Computed values

When W$_2$MoO$_2$Br$_{11}$ (P1, #1) is calculated with r²SCAN+rVV10, the E$_{form}$ is -0.92 eV atom⁻¹.
When Ni$_2$MnAl (Fm$\bar{3}$m, #225) is calculated with r2SCAN, the site magnetic moment (max.) is 3.52 μB and the net magnetization is 0.98 T.
When O'3-NaNiO$_2$ (C2/m, #12) is calculated with r²SCAN+U, the mean atomic volume is 9.8 Å³ per atom. Experiment gives NaNiO2 (C2/m) a volume of 9.98 Å³/atom (diffraction).
When Ti$_4$Ni$_3$Rh (Im$\bar{3}$m, #229) is calculated with r2SCAN, the mean atomic volume is 13.8 Å³ per atom.
We ran r²SCAN+U on Sc$_2$V$_5$O$_8$ (P2, #3) and found that its E$_{form}$ is -2.68 eV atom⁻¹.
When Co3Pt (I4/mmm) is calculated with r2SCAN, the E$_{form}$ is -0.08 eV atom⁻¹.
We ran HSE06 on Na12O5Cl2 (I4/mmm) and found that its calculated band-gap energy is 3.55 eV.
We ran r²SCAN+rVV10 on Li5AuBi2 (I-42d) and found that its shear elastic modulus is 18 GPa and its elastic modulus is 45 GPa.
When Mg$_2$Ti$_3$F$_{15}$ (P2/m, #10) is calculated with r2SCAN, the E$_{form}$ is -3.70 eV atom⁻¹.
When MnNbCl$_6$ (C2/c, #15) is calculated with r²SCAN+U+rVV10 (remark: the magnetic order is undecided), the site magnetic moment (max.) is 4.44 μB, the net magnetization is 0.23 T and the lowest energy among non-FM spin configurations, referenced to FM is -3 meV per magnetic atom.
When CsTi$_4$Sb$_{12}$ (Im$\bar{3}$, #204) is calculated with r2SCAN, the site magnetic moment (max.) is 0.87 μB, the net magnetization is 0.00 T, the magnitude of the spin polarisation P at the Fermi energy is 0.0 % and the lowest energy among non-FM spin configurations, referenced to FM is -7 meV per magnetic atom.
We ran HSE06 on NaCr$_5$S$_8$ (P2/m, #10) and found that its HSE06 band gap reduction on ferromagnetic spin alignment is 0.39 eV and its FM-state bandgap (HSE06) is 1.16 eV.
When Pd$_5$PtCu$_2$ (P4/nmm, #129) is calculated with r2SCAN, the energy above the lowest-energy combination of other phases is 16 meV/atom and the electronic DOS g(E$_F$) is 0.96 per eV per atom.
When ramsdellite MnO$_2$ (element: Li) is calculated with r²SCAN+U, the average binding energy E$_b$ of Li in the voids of the host lattice is 3.27 eV atom⁻¹, the V$_{avg}$ for Li intercalation is 3.27 V, the volumetric strain ΔV/V$_0$ due to filling with Li is 14.6 %, the number of Li atoms inserted per formula unit is 0.5 and the energy above competing phases after full Li insertion is 34 meV/atom.
When Cs$_2$AgAuS$_2$ (Pmma, #51) is calculated with r2SCAN, the E$_{form}$ is -0.86 eV atom⁻¹.
When Cu3SnS4 (I-42m) is calculated with LDA, the net magnetic moment μ is 0.00 μB/atom.
When monoclinic SiAs (C2/m, #12) is calculated with r2SCAN, the net magnetic moment μ is 0.00 μB/atom.
We ran r²SCAN+rVV10 on (SOCl$_2$)(PO$_2$Cl$_3$) (P1, #1) and found that its calculated band-gap energy is 3.44 eV.
When LaMgAs$_2$ (P4/nmm, #129) (spin-unpolarized) is calculated with r2SCAN, the density ρ is 5.42 g/cm3, the energy of cohesion is 3.93 eV atom⁻¹ and the electronic DOS g(E$_F$) is 0.27 per eV per atom.
When Na$_4$Sr$_2$SnAs$_4$ (P6$_3$cm, #185) is calculated with HSE06, the calculated band-gap energy is 1.07 eV.
We ran HSE06 on Nb2I5Br3 (P1) and found that its calculated smallest direct gap is 1.40 eV.
We ran an optimally tuned hybrid (PBE-based) on TlHg$_2$ScF$_6$ (Pmmm, #47) and found that its tuned short-range exact-exchange admixture is 46.6 % and its quadratic spread of the Wannier function used to tune the functional is 2.25 Å².
We ran r2SCAN on Li$_8$O(BO$_3$)$_2$ (P$\bar{1}$, #2) and found that its density ρ is 2.15 g/cm3, its energy above the lowest-energy combination of other phases is 32 meV/atom and its energy of cohesion is 4.95 eV atom⁻¹.
When LiRuGa$_2$ (Fm$\bar{3}$m, #225) is calculated with r2SCAN, the density ρ is 7.61 g/cm3, the energy above the lowest-energy combination of other phases is 12 meV/atom, the energy of cohesion is 3.74 eV atom⁻¹ and the electronic DOS g(E$_F$) is 0.39 per eV per atom.
We ran r2SCAN on NaMgAlI$_6$ (P$\bar{1}$, #2) and found that its density ρ is 3.88 g/cm3, its energy above the lowest-energy combination of other phases is 42 meV/atom and its energy of cohesion is 2.61 eV atom⁻¹.
When KAgSe (P4/nmm) is calculated with vdW-DF-cx, the calculated band-gap energy is 0.48 eV.
When Ba2ZrGeO6 (P63/mmc) is calculated with r2SCAN, the mean atomic volume is 13.8 Å³ per atom.
When CuCdO2 (P21/m) is calculated with r2SCAN, the net magnetic moment μ is 0.00 μB/atom.
When LiLaTe$_2$ (P3m1, #156) is calculated with PBE, the net magnetic moment μ is 0.00 μB/atom.
When RbCrBr$_3$ (C2/c, #15) is calculated with r²SCAN+rVV10, the site magnetic moment (max.) is 3.50 μB, the net magnetization is 0.00 T and the lowest energy among non-FM spin configurations, referenced to FM is -33 meV per magnetic atom.
We ran r²SCAN+rVV10 on Sr$_3$AsF$_3$ (Pm$\bar{3}$m, #221) and found that its net magnetic moment μ is 0.00 μB/atom.
We ran r2SCAN on La4RhGe2 (I-42d) and found that its net magnetic moment μ is 0.00 μB/atom.